InGa3Al2N6 in P-4m2, +1.5% biaxial strain in the (001) plane
functional: DFT-PBE
static relative permittivity: 11

Ge2Bi2Te5 in R3m, -1% biaxial strain in the (0001) plane
functional: rev-vdW-DF2
lattice constant a: 4.245 Å
unit-cell edge length c: 54.46 Å
ρ: 7.042 g/cm^3
average nearest-neighbor distance: 2.980 Å
shortest Ge nearest-neighbour distance: 2.835 Å
longest Ge–neighbour distance in the first coordination sphere: 2.844 Å
measured: unstrained Ge2Bi2Te5 (trigonal, P-3m1): density 7.244 g/cm³ (from X-ray cell)

Sb4P3I3 in No. 6
functional: WC
remark: doubtful
electronic density of states near the Fermi level (within about 0.4 eV): 0.270 states/eV per atom

Nb2Ta2CN3 in No. 123
functional: DFT (r2SCAN)
lattice constant a: 4.425 Å
unit-cell edge length c: 4.421 Å
ρ: 11.54 g/cm^3
average nearest-neighbor distance: 2.211 Å
shortest Ta nearest-neighbour distance: 2.211 Å
longest Ta–neighbour distance in the first coordination sphere: 2.213 Å

yttrium oxyselenide (Y2O2Se) in No. 164, +1% uniaxial strain along [0001]
functional: DFT-PBE
mean lateral strain ε_lat: -0.260 %

Al3B5Sb8 in P3m1
functional: PBE+D3(BJ)
electronic density of states near the Fermi level (within about 0.4 eV): 0.373 states/eV per atom

AlGa5P6 in No. 21
functional: DFT (r2SCAN)
remark: without LO-TO splitting
highest Γ-point phonon frequency: 448 cm^-1

Hf2Ti3N5 in R-3m
functional: DFT-PBE
V/N: 10 Å3/atom

MoCrN2 in No. 164
functional: BLYP
V/N: 10 Å3/atom

MnP-type platinum monosilicide, +2% uniaxial strain along [100]
functional: DFT-PBE
lattice constant a: 5.773 Å
lattice parameter b: 3.593 Å
unit-cell edge length c: 5.974 Å
ρ: 11.96 g/cm^3
average nearest-neighbor distance: 2.447 Å
shortest Si nearest-neighbour distance: 2.447 Å
measured: PtSi (oP8, Pnma): a = 5.93 Å (on the paper's own axes); unstrained PtSi (MnP type, Pnma): density 12.394 g/cm³ (X-ray density)

LiAu3 in Pm-3m, on the lattice of NiAu3
functional: DFT-PBE
theoretical VBM–CBM gap: 0.0 eV

InBi8LiTe14 in No. 10, -4.5% uniaxial strain along [010]
functional: PBE+D3(BJ)
lattice constant a: 7.617 Å
lattice parameter b: 4.179 Å
unit-cell edge length c: 23.89 Å
ρ: 7.822 g/cm^3
average nearest-neighbor distance: 3.032 Å
shortest Bi nearest-neighbour distance: 3.012 Å

zinc-blende SnGe
functional: r²SCAN+rVV10
V/N: 28 Å3/atom

Zr2GeSi3 in No. 5
functional: DFT-PBEsol
mean bond length between the Zr site and its 10 nearest neighbours: 2.834 Å

scheelite-type zirconium orthogermanate, +2.25% uniaxial strain along [001], other dimensions held
functional: HSE06@PBE
theoretical VBM–CBM gap: 5.9 eV

Ge2CO6 in C222
functional: MACE-MPA-0+D3(BJ) (machine-learned potential)
remark: without LO-TO splitting
highest Γ-point phonon frequency: 1081 cm^-1

ZnWO4 in P2/c, +4.5% shear strain between [100] and [010]
functional: DFT-PBE
strain energy Es: 1.283 meV per atom
shear stress σs: 0.826 GPa

molybdenum monophosphide (MoP) in No. 194, started as P63mc
functional: PET-OMAD-S (machine-learned potential)
relative energy vs. the P63/mmc polymorph: 43.78 meV per atom

α-elemental tin in No. 227
functional: PET-OMat-S (machine-learned potential)
V/N: 37 Å3/atom
measured: volume 34.19 Å³/atom (diffraction)

BST 50/50 (BaSrTi2O6) in No. 6, at 1.5 GPa
functional: DFT-PBEsol
remark: doubtful
hole conductivity effective mass (directional harmonic mean): 1.163 mₑ

body-centered cubic molybdenum
functional: DFT-PBEsol
electronic density of states near the Fermi level (within about 0.2 eV): 0.622 states/eV per atom
average electron speed at the Fermi level: 7.976 10⁵ m/s
Voigt–Reuss–Hill shear modulus: 124.9 GPa
modulus of elasticity (Hill average): 326.3 GPa
elastic stiffness c11: 494.1 GPa
elastic stiffness c12: 175.3 GPa
measured: shear modulus 119.64 GPa (polycrystal, 298 K), Young's modulus 329 GPa (wire), C11 441.6 GPa (single crystal), C12 173 GPa (bcc)

Zn2STe in R3m
functional: PBE+D3
V/N: 24 Å3/atom

AuPd6Mg in No. 123
functional: DFT-PBEsol
lattice constant a: 3.909 Å
unit-cell edge length c: 7.847 Å
ρ: 11.91 g/cm^3
average nearest-neighbor distance: 2.756 Å
shortest Pd nearest-neighbour distance: 2.753 Å
longest Pd–neighbour distance in the first coordination sphere: 2.786 Å

Ga7InTe3Se5 in No. 156
functional: PET-MAD-S 1.6+D3(BJ) (machine-learned potential)
elastic stiffness c44: 9.40 GPa